At the PET-MAD-S 1.6+D3(BJ) (machine-learned potential) level, demicheleite-(Br) (BiSBr) (biaxial ε_∥ = -2%, (010) plane) shows a volume per atom of 26.7 Å^3/atom. Experimentally, unstrained BiSBr (Pnma) has a volume of 26.00 Å³/atom (diffraction). At the revPBE level, Hf₂ZrMoN₄ (space group P3m1) (10 GPa) shows a calculated energy band gap of 0.00 eV. At the WC level, RuRh₂CoAl₄ (space group P4mm) ((001)-plane biaxial strain: -2.25%, cell clamped out of plane) shows an average DOS within approximately ±0.2 eV of the Fermi level of 0.278 states/eV per atom. According to MACE-MPA-0 (machine-learned potential), In₅PAs₄ (space group R3m) has a formation energy of -0.24 eV atom⁻¹. At the SCAN level, Ba₂HgGeO₅ (space group Pmm2) shows an average DOS within approximately ±0.2 eV of the Fermi level of 0.136 states/eV per atom. According to PET-OMat-S (machine-learned potential), Sn3SiC4 (space group P-43m) (+2.4% biaxial strain in the (001) plane) has a volume per atom of 15.1 Å^3/atom. At the DFT-PBE level, MgZnW₂O₈ (space group P2) (under uniaxial strain of -1% in the [001] direction) shows a calculated direct gap E_g,dir of 3.182 eV. At the DFT-PBEsol level, Pb₂SSe (space group P4/mmm) (under uniaxial strain of +3% in the [001] direction) shows a lowest zone-center optical phonon frequency (negative if imaginary) of -60.34 cm^-1. At the hybrid DFT (HSE06) level, LiH2OCl (space group Cmcm) (+1.5% biaxial strain in the (100) plane, other dimensions held) shows a calculated direct gap E_g,dir of 6.697 eV. According to DFT-PBEsol, Ag₂Cu₂Al (space group I4mm) (biaxial ε_∥ = -0.8%, (001) plane) has an average DOS within approximately ±0.2 eV of the Fermi level of 0.261 states/eV per atom, an energy difference ΔE with respect to the unstrained lattice of 0.070 meV atom⁻¹ and a mean in-plane stress σ_∥ (positive = tensile) of -0.215 GPa. According to DFT-PBEsol, a 2D slab of Ge₂MnSe₄ has an average DOS within approximately ±0.2 eV of the Fermi level of 0.341 states/eV per atom, a spin polarization near E_F of 11.95 % and a max. atomic spin moment m_s of 3.453 μB. According to PET-OMat-S (machine-learned potential), PdNi (space group P6̄m2) has a volume per atom of 13.3 Å^3/atom. According to DFT-PBEsol, B2 CoGa (space group Pm3̄m) has a crystal density of 9.328 g cm⁻³, an average nearest-neighbour interatomic distance of 2.459 Å, an a-axis lattice constant of 2.840 Å and a mean Ga-site bond distance (CN = 8) of 2.459 Å. Measurements on CoGa (Pm-3m) find a = 2.88 Å (CsCl type). According to DFT-PBE, CuO (space group P4₂/mmc) has an a-axis lattice constant of 2.958 Å, a lattice parameter c of 5.178 Å, a crystal density of 5.829 g cm⁻³, an average nearest-neighbour interatomic distance of 1.966 Å, a minimum distance from O to its nearest neighbors of 1.966 Å and a longest O–X distance (X = first-shell neighbor) of 1.966 Å. As measured, CuO (monoclinic, C2/c) has a density of 6.4 g/cm³ (298 K). At the DFT-PBE level, MgNiGe (space group Pnma) shows a formation energy of -0.37 eV atom⁻¹. At the PBE+D3(BJ) level, HfZrSe₄ (space group P3̄m1) (biaxial ε_∥ = +1%, (0001) plane) shows a volume per atom of 24.6 Å^3/atom. At the DFT-PBE level, antiperovskite Sc₃InN (biaxial ε_∥ = +1%, (001) plane) shows a volume per atom of 18.1 Å^3/atom. In the lab, unstrained Sc3InN (Pm-3m) shows a volume of 17.60 Å³/atom (diffraction). At the rev-vdW-DF2 level, CsKSnCl₆ (space group F4̄3m) (under uniaxial strain of -2.4% in the [001] direction) shows a calculated energy band gap of 1.97 eV. According to DFT (r2SCAN), CaFCl (space group P6₃/mmc) (biaxial ε_∥ = +2%, (112̄0) plane) has an energy difference ΔE with respect to the unstrained lattice of 2.971 meV atom⁻¹ and a mean in-plane stress σ_∥ (positive = tensile) of 1.272 GPa. At the GFN1-xTB (tight binding) level, 4H-Ge (space group P63/mmc) (started as P63/mmc) shows a bulk modulus B_0 of 70 GPa. As measured, Ge (diamond, Fd-3m) has a bulk modulus of 76 GPa. According to DFT (r2SCAN), Ni9Al2Ge (space group P4/mmm) (remark: doubtful: it includes the strain energy of another functional's geometry) has a formation energy of -0.36 eV atom⁻¹. At the DFT-PBEsol level, CoNi₆Cu (space group P4/mmm) shows a volume per atom of 10.5 Å^3/atom. According to DFT-PBE, HfV₆In₆ (space group Cmmm) has a max. atomic spin moment m_s of 0.750 μB. According to SevenNet-0 (machine-learned potential), Ca₃ZnO₄ (space group Pm3̄m) has a volume per atom of 13.1 Å^3/atom.